Calculated properties

With r²SCAN, we obtain for wolframite indium tantalate a G of 76.1 GPa, a Young's modulus of elasticity of 202 GPa, a Poisson's ratio of 0.32, a density ρ of 8.23 g/cc, a modulus of hydrostatic compression of 189 GPa and an A^U of 0.32. As measured, it has a bulk modulus of 179 GPa (powder, X-ray diffraction under pressure).
With r²SCAN+U, we obtain for monoclinic Ba4Mo3O10 (space group C2/m) a G of 72.3 GPa, a Young's modulus of elasticity of 186 GPa, a Poisson's ratio of 0.29, a density ρ of 6.70 g/cc, a modulus of hydrostatic compression of 144 GPa and an A^U of 0.20.
Calculations on orthorhombic Sr3GaP3 (space group Cmce) with r²SCAN+rVV10 yield a G of 29.8 GPa, a Young's modulus of elasticity of 75.3 GPa, a Poisson's ratio of 0.26, a density ρ of 3.82 g/cc, a modulus of hydrostatic compression of 53.1 GPa and an A^U of 0.12.
With r²SCAN+U, we obtain for trigonal AgCoRuF6 (space group P-31c) a G of 14.7 GPa, a Young's modulus of elasticity of 40.6 GPa, a Poisson's ratio of 0.38, a density ρ of 4.93 g/cc, a modulus of hydrostatic compression of 49.9 GPa and an A^U of 0.77.